{"compound": "In2AlGaS6", "space_group": "R3, no. 146", "method": "MACE-MPA-0 (machine-learned potential)", "compression modulus [GPa]": 80}
{"compound": "zinc-blende Si0.5Sn0.5", "method": "PET-MAD-S 1.6 (machine-learned potential)", "compression modulus [GPa]": 58}
{"compound": "B2 TiCo", "method": "GGA-PBE", "compression modulus [GPa]": 163, "lab value": "bulk modulus = 154 GPa"}
{"compound": "BeCd4Zn3Se8", "space_group": "Pm, no. 6", "method": "MACE-MPA-0+D3(BJ) (machine-learned potential)", "compression modulus [GPa]": 55}
{"compound": "MgAg4Sn", "space_group": "F-43m, no. 216", "method": "SevenNet-0 (machine-learned potential)", "compression modulus [GPa]": 72}
{"compound": "diantimony tritelluride", "space_group": "R-3m, no. 166", "method": "PET-MAD-S 1.6+D3(BJ) (machine-learned potential)", "compression modulus [GPa]": 29, "lab value": "bulk modulus = 44.8 GPa (single crystal)"}
{"compound": "ordered Mg0.2Zn0.8O", "space_group": "R3m, no. 160", "method": "SevenNet-0 (machine-learned potential)", "compression modulus [GPa]": 126}
{"compound": "TiCuAl2", "space_group": "R3m, no. 160", "method": "EAM (force field)", "compression modulus [GPa]": 83}
{"compound": "PbGe11", "space_group": "P3m1, no. 156", "method": "PET-MAD-S 1.6 (machine-learned potential)", "compression modulus [GPa]": 55}
{"compound": "elemental silicon-I", "method": "MACE-MPA-0 (machine-learned potential)", "compression modulus [GPa]": 86, "lab value": "bulk modulus = 98.8 GPa (diamond)"}
{"compound": "Na2ThF6", "space_group": "P-62m, no. 189", "method": "SevenNet-0 (machine-learned potential)", "compression modulus [GPa]": 50}
{"compound": "ZrMo5N6", "space_group": "C2/m, no. 12", "method": "PET-OMAD-S (machine-learned potential)", "compression modulus [GPa]": 322}
{"compound": "trigermanium tetranitride", "space_group": "I-43d, no. 220", "method": "r2SCAN meta-GGA", "compression modulus [GPa]": 206, "lab value": "Ge3N4 (γ, spinel, Fd-3m): bulk modulus = 295 GPa (equation of state)"}
{"compound": "Hg2SSe", "space_group": "P3m1", "method": "Stillinger-Weber (force field)", "compression modulus [GPa]": 59}
{"compound": "SnPI", "space_group": "Cm, no. 8", "method": "GGA-PBEsol", "compression modulus [GPa]": 24}
{"compound": "rock-salt ScN", "space_group": "Fm-3m", "method": "WC", "compression modulus [GPa]": 213, "lab value": "bulk modulus = 221 GPa (powder, synchrotron XRD in a diamond anvil cell to 53.9 GPa)"}
{"compound": "Pt2NCl", "space_group": "P42, no. 77", "method": "SevenNet-l3i5 (machine-learned potential)", "compression modulus [GPa]": 54}
{"compound": "TlGaBi2", "space_group": "P4/mmm", "system": "on the lattice of TlInBi2", "method": "GGA-PBEsol", "compression modulus [GPa]": 33}
{"compound": "Hf2ZrSnO8", "space_group": "R3m", "method": "MACE-MPA-0 (machine-learned potential)", "compression modulus [GPa]": 239}
{"compound": "hexagonal close-packed aluminium", "method": "MEAM (force field)", "compression modulus [GPa]": 78, "lab value": "Al (Fm-3m): bulk modulus = 75 GPa (293 K)"}
{"compound": "Ru2FeSn", "space_group": "Fm-3m, no. 225", "method": "AM05", "compression modulus [GPa]": 227}
{"compound": "La2Co3AuSi4", "space_group": "P-4m2, no. 115", "method": "SevenNet-0 (machine-learned potential)", "compression modulus [GPa]": 119}
{"compound": "Cd6S5Se", "space_group": "P3m1, no. 156", "method": "MACE-MPA-0 (machine-learned potential)", "compression modulus [GPa]": 49}
{"compound": "MgHfO3", "space_group": "C2/m", "method": "GGA-PBE", "compression modulus [GPa]": 96}